r2SCAN meta-GGA predicts that MgWPt6 [Fm-3m] has an elastic shear modulus of 107 GPa and an E of 283 GPa.
r2SCAN meta-GGA gives Heusler Pd2MnSn a largest atomic magnetic moment of 4.21 μ_B, a saturation magnetization of 0.79 T, an abs(P(EF)) of 11 % and an energetic preference for ferromagnetism over the lowest-lying alternative ordering of 32.7 meV per magnetic atom. In experiments on it, the ordered moment is 4.23 μB (for Mn, magnetic and neutron diffraction study) and the saturation moment per atom is 1.05 μB.